Computed values

1. rock salt tin antimonide [Fm-3m]: DFT-r2SCAN volume 28.9 Å³ per atom [observed: volume 28.79 Å³/atom (diffraction)]
2. KLiTe [P4/nmm], at 2 GPa: DFT-PBEsol volume 26.7 Å³ per atom [observed: KLiTe (P4/nmm) at ambient pressure: volume 30.12 Å³/atom (diffraction)]
3. Pb4Te3S [Pm-3m]: PET-OMAD-S (machine-learned potential) volume 31.8 Å³ per atom
4. In2ScN3 [P-3m1]: DFT-PBE volume 12.4 Å³ per atom